Computed values

tetragonal AlSr2SbO5 (I4/mmm) by r²SCAN => mean atomic volume 15.7 Å³ per atom
cubic Co4H (Pm-3m) by r²SCAN => mean atomic volume 9.0 Å³ per atom
trigonal WNF (P-3) by r²SCAN => mean atomic volume 11.9 Å³ per atom
Sr2FeAuS4 (Pmc21) by r²SCAN => mean atomic volume 25.8 Å³ per atom
monoclinic AlGe5Bi2 (Cm) by r2SCAN+rVV10 => mean atomic volume 25.6 Å³ per atom
cubic GaGe (F-43m), no spin by r2SCAN+rVV10 => mean atomic volume 23.0 Å³ per atom
trigonal MoInN2 (P-31m) by r²SCAN => mean atomic volume 12.6 Å³ per atom
rhombohedral VHf3Mg4N8 (R-3m) by r²SCAN => mean atomic volume 10.8 Å³ per atom
monoclinic Ba3O4 (P2_1/c) by r²SCAN => mean atomic volume 19.4 Å³ per atom
tetragonal Cr4Nb2C3 (P4/mmm) by r²SCAN => mean atomic volume 12.0 Å³ per atom
TiO2 (Pnma) by r²SCAN => mean atomic volume 16.4 Å³ per atom [expt.: TiO2 (P42/mnm): volume 10.39 Å³/atom (300 K, diffraction)]
hexagonal HfTe2 (P6_3mc) by r2SCAN+rVV10 => mean atomic volume 31.4 Å³ per atom
monoclinic SiSe (C2) by r2SCAN+rVV10 => mean atomic volume 23.3 Å³ per atom
orthorhombic Ga3Fe8O16 (Cmc2_1) by r2SCAN+U => mean atomic volume 10.7 Å³ per atom
orthorhombic Ga3Mn4Hf2C3 (Cmcm) by r²SCAN => mean atomic volume 12.5 Å³ per atom
YCoHfN3 (C2/m) by r²SCAN => mean atomic volume 11.4 Å³ per atom
orthorhombic RbN (Immm) by r²SCAN => mean atomic volume 25.3 Å³ per atom
LiReO4 (P1) by r²SCAN => mean atomic volume 16.7 Å³ per atom [expt.: LiReO4 (P-1): volume 14.47 Å³/atom (diffraction)]
monoclinic SnInSiSb (Pc) by r2SCAN+rVV10 => mean atomic volume 31.1 Å³ per atom
FePdSnGeS4 (P1) by r2SCAN+rVV10 => mean atomic volume 23.1 Å³ per atom
tetragonal MoSr3Te5 (I4/mcm) by r²SCAN => mean atomic volume 34.5 Å³ per atom
monoclinic PdBe2I6 (C2/m) by optB86b-vdW => mean atomic volume 34.0 Å³ per atom
monoclinic BeCd4O5 (P2_1) by r²SCAN => mean atomic volume 12.9 Å³ per atom
hexagonal HgCeRbO3 (P-62m) by r²SCAN => mean atomic volume 19.3 Å³ per atom
orthorhombic WNbSrO6 (P2_12_12_1) by r²SCAN => mean atomic volume 13.1 Å³ per atom
tetragonal Sn3Mn5Zr2 (P4mm) by r²SCAN => mean atomic volume 19.7 Å³ per atom
monoclinic Li23O48 (C2/m) by r²SCAN => mean atomic volume 9.3 Å³ per atom
Cs2PtF6 (P-3m1) by r²SCAN => mean atomic volume 18.7 Å³ per atom
monoclinic TiFe2O5 (C2/m) by r2SCAN+U => mean atomic volume 12.6 Å³ per atom [expt.: TiFe2O5 (C2/c): volume 10.43 Å³/atom (diffraction)]
GaTi2TaO8 (P2/m) by r2SCANh => mean atomic volume 10.6 Å³ per atom
FeNbO2F4 (P-3) by r2SCAN+U+rVV10 => mean atomic volume 13.1 Å³ per atom
monoclinic MoCdTe2 (Cm) by r2SCAN+rVV10 => mean atomic volume 30.4 Å³ per atom